| Crystal | Space group | System | Theory | Remark | Result | lab value |
|---|---|---|---|---|---|---|
| TiNi | P31m, trigonal | - | DFT (LDA) | - | density of states N(E) averaged over approximately EF ± 0.4 eV 1.160 states/eV per atom; max. atomic spin moment ms 0.001 μB | - |
| Mn2Ga5 | P4/mbm | - | revTPSS | - | density of states N(E) averaged over approximately EF ± 0.4 eV 0.424 states/eV per atom; spin polarization P close to the Fermi level -14.74 %; max. atomic spin moment ms 2.357 μB | ordered moment = 1.777 μB (for Mn, neutron diffraction) |
| Co₂Y₂O₅ | P4₂/m, tetragonal | - | DFT-PBEsol | - | density of states N(E) averaged over approximately EF ± 0.4 eV 0.509 states/eV per atom; spin polarization P close to the Fermi level -88.38 %; Hill-averaged shear modulus GH 65.48 GPa; Hill Young's modulus EH 174.3 GPa; elastic constant C11 270.8 GPa; elastic constant C12 124.4 GPa | - |
| AgAlMo₈Nb₄Ti₂ | C2/m, monoclinic | uniaxially strained by +1.6% along [100], zero transverse strain | DFT (r2SCAN) | - | density of states N(E) averaged over approximately EF ± 0.4 eV 0.961 states/eV per atom; E_strained − E_unstrained 3.730 meV atom⁻¹; uniaxial tensile stress (negative in compression) 4.609 GPa | - |
| C₆H₁₂AgN₂O₈ | P1̄, triclinic | at 2 GPa | r2SCAN+D3(BJ) | doubtful: the average over energy may be far from the value at the Fermi level itself, and can even change the other way | density of states N(E) averaged over approximately EF ± 0.4 eV 0.097 states/eV per atom | - |
| Ni₂Mg | Pnma, orthorhombic | same cell size and shape as MgPd₂ | HISS | - | density of states N(E) averaged over approximately EF ± 0.4 eV 0.298 states/eV per atom; spin polarization P close to the Fermi level -15.72 %; max. atomic spin moment ms 0.987 μB | - |
| Fe2Pd7 | Fmmm | spins alternating (010) planes | DFT-PBEsol | - | density of states N(E) averaged over approximately EF ± 0.4 eV 0.958 states/eV per atom; max. atomic spin moment ms 3.151 μB; relative energy vs. the run started from ferromagnetic order 46.86 meV per Fe atom | - |
| Zn₃Pt₁₂Cr | P4/mmm, tetragonal | -1.5% equibiaxial strain in (001), other strain components zero | hybrid DFT (HSE06) | - | density of states N(E) averaged over approximately EF ± 0.4 eV 0.567 states/eV per atom; spin polarization P close to the Fermi level 4.47 %; max. atomic spin moment ms 3.037 μB; E_strained − E_unstrained 10.99 meV atom⁻¹; avg. in-plane stress (+ = tension) -8.428 GPa | - |
| Al₃InNb₁₂ | Pmmm, orthorhombic | ε_[010] = +0.75%, uniaxial | DFT (r2SCAN) | doubtful: the average over energy may be far from the value at the Fermi level itself, and can even change the other way | density of states N(E) averaged over approximately EF ± 0.4 eV 1.119 states/eV per atom | - |
| Sn8GePb7 | P-4 | - | DFT (r2SCAN) | - | density of states N(E) averaged over approximately EF ± 0.4 eV 0.169 states/eV per atom | - |
| Pt4CoCuAl6 | I4/mmm | -1% biaxial strain in the (001) plane | TASK | - | density of states N(E) averaged over approximately EF ± 0.4 eV 0.305 states/eV per atom | - |
| D8m pentatungsten trisilicide | - | +1.6% (110) biaxial strain | DFT-PBEsol | - | density of states N(E) averaged over approximately EF ± 0.4 eV 0.598 states/eV per atom; E_strained − E_unstrained 11.37 meV atom⁻¹; avg. in-plane stress (+ = tension) 7.556 GPa | - |
| Cu₉Pd₂Pt | P4/mmm, tetragonal | ε_[100] = -2%, uniaxial | DFT (r2SCAN) | - | density of states N(E) averaged over approximately EF ± 0.4 eV 0.387 states/eV per atom; E_strained − E_unstrained 1.383 meV atom⁻¹; uniaxial tensile stress (negative in compression) -1.575 GPa | - |
| Zn₃CrSe₄ | P4̄3m, cubic | spin polarisation off | DFT-PBEsol | - | density of states N(E) averaged over approximately EF ± 0.4 eV 1.342 states/eV per atom; E − E(FM start) 1635 meV per Cr atom | - |
| niobium disulphide (NbS₂) | Pa3̄, cubic | - | r2SCAN+D3(BJ) | - | density of states N(E) averaged over approximately EF ± 0.4 eV 0.927 states/eV per atom; E − E(R3m) 394.1 meV atom⁻¹ | - |
| iron distannide (FeSn₂) | Fddd, orthorhombic | - | r2SCAN+rVV10 | doubtful: the average over energy may be far from the value at the Fermi level itself, and can even change the other way | density of states N(E) averaged over approximately EF ± 0.4 eV 0.472 states/eV per atom | - |